First-principles data

[MACE-MPA-0 (machine-learned potential)] Ag1 As2 Cu1 O4 (#1): volume per atom = 16.9 Å³/atom
[r2SCAN+D3(BJ)] C1 N1 Na1 S1 (#62): volume per atom = 18.1 Å³/atom; vs observed: volume = 19.36 Å³/atom (diffraction)
[PBEsol] V4WSn (Cmmm): volume per atom = 14.7 Å³/atom
[PET-OMat-S (machine-learned potential)] TaCrMo4 (P2/m): volume per atom = 15.5 Å³/atom
[MACE-MPA-0+D3(BJ) (machine-learned potential)] Cu1 Sb1 Se1 Te1 (#12): volume per atom = 24.7 Å³/atom
[r2SCAN] intermetallic Ir2Ni (#139): volume per atom = 13.1 Å³/atom
[SevenNet-l3i5+D3(BJ) (machine-learned potential)] ordered In0.6Ga0.4As0.4Sb0.6 (#5): volume per atom = 29.6 Å³/atom
[PBEsol] W3B (tungsten boride) (#63): volume per atom = 13.1 Å³/atom
[MACE-MPA-0 (machine-learned potential)] intermetallic Pt2PdCu3 (#123): volume per atom = 13.8 Å³/atom
[PET-OMat-S (machine-learned potential)] intermetallic Pb3Cu2In2 (#10): volume per atom = 25.0 Å³/atom
[PBEsol] Cr3Co (Pm-3n): volume per atom = 11.0 Å³/atom
[EAM (force field)] intermetallic Pt2Au2Cu3 (#2): volume per atom = 14.0 Å³/atom
[BEEF-vdW] ordered Ta0.5Nb1.5Se1.5S1.5 (#6): volume per atom = 19.6 Å³/atom
[HSE06] Sr2Mg2ZnCu3Si4 (Cm): volume per atom = 18.9 Å³/atom
[r2SCAN] MgCdS2 (Pmc21): volume per atom = 24.0 Å³/atom
[SevenNet-0 (machine-learned potential)] Sr2GdO4 (strontium gadolinium oxide) (#55): volume per atom = 16.6 Å³/atom
[PBEsol] As3 Ga4 In2 Sb3 (#157): volume per atom = 27.3 Å³/atom
[HSE06] Ca2 H1 N1 (#227): volume per atom = 16.0 Å³/atom; vs observed: volume = 16.28 Å³/atom (293 K, diffraction)
[PBEsol] CeTiGe (I4/mmm): volume per atom = 20.8 Å³/atom
[WC] NbC (niobium carbide) (#187): volume per atom = 11.4 Å³/atom; vs observed: NbC (Fm-3m): volume = 11.16 Å³/atom (diffraction)
[PET-OMAD-S (machine-learned potential)] TaNb3Ru4 (P4/mmm): volume per atom = 15.5 Å³/atom
[r2SCAN] Al3 As2 B1 Ga2 Sb4 (#8): volume per atom = 25.1 Å³/atom
[r2SCAN] intermetallic MgYAuAg (#216): volume per atom = 20.7 Å³/atom
[HSE06] Sr2FeTaO6 (strontium iron tantalum oxide) (#14) (remark: not the ground state): volume per atom = 12.5 Å³/atom; vs observed: volume = 12.57 Å³/atom (diffraction)
[SevenNet-0 (machine-learned potential)] S1 Sc1 Se1 (#2): volume per atom = 21.6 Å³/atom
[PBEsol] NbW (Fd-3m): volume per atom = 16.4 Å³/atom
[MACE-MPA-0 (machine-learned potential)] Tl3GaS4 (thallium gallium sulfide) (#97): volume per atom = 26.0 Å³/atom
[SevenNet-l3i5 (machine-learned potential)] BaLuAuTe3 (Cmcm): volume per atom = 32.5 Å³/atom
[HSE06] AcCuOS (P4/nmm): volume per atom = 18.2 Å³/atom
[MACE-MPA-0 (machine-learned potential)] CoCrO4 (cobalt chromium oxide) (#63): volume per atom = 12.7 Å³/atom; vs observed: volume = 11.92 Å³/atom (diffraction)
[PET-MAD-S 1.6 (machine-learned potential)] Al6 As6 Bi1 Ga2 Sb1 (#8): volume per atom = 24.8 Å³/atom
[PBEsol] CdTiN2 (cadmium titanium nitride) (#33): volume per atom = 13.8 Å³/atom